Formula	Symmetry	System	Theory	Remark	Result	measured
hexagonal NiSe	#194	-	r2SCAN	-	elastic constant C13 91.81 GPa; elastic constant C33 172.2 GPa; elastic constant C44 17.10 GPa; Poisson's ratio (Hill average) 0.410; longitudinal speed of sound in a polycrystal 4.575 km/s; transverse speed of sound in a polycrystal 1.787 km/s	-
Ba6MoWO12	R-3	-1% biaxial strain in the (10-10) plane	HSE06	-	theoretical band gap 4.00 eV	-
beta-PbO	Pbcm	-	r2SCAN+rVV10	-	theoretical smallest direct gap 2.651 eV	PbO (P4/nmm): smallest direct gap 2.84 eV (300 K, optical absorption)
Y2Pt6Al	#12	-	PET-OMat-S (machine-learned potential)	-	bulk modulus 153 GPa	-
TiTaNiSi3	#38	-	r2SCAN	-	energy of formation -0.40 eV/atom	-
Cs2CaZn2S4	C2/m	+1% uniaxial strain along [010]	r2SCAN	-	volume 26.8 Å³/atom	-
NiPd2In3	#156	-	SevenNet-l3i5 (machine-learned potential)	-	energy of formation -0.10 eV/atom	-
BaGeAs2O8	#12	-	HSE12	-	theoretical band gap 5.54 eV	-
Zn4SeTe3	#65	-	PBEsol	-	energy of formation -0.20 eV/atom	-
CaPd2SiP	#107	+1% uniaxial strain along [100]	HSE06	-	density of states within about 0.2 eV of the Fermi level 0.306 states/eV per atom	-
Rh3Co	Pm-3m	-	r2SCAN	doubtful	volume 13.3 Å³/atom	-
Sn3Bi2Se6	#162	-	PBEsol	-	density of states within about 0.4 eV of the Fermi level 0.154 states/eV per atom	-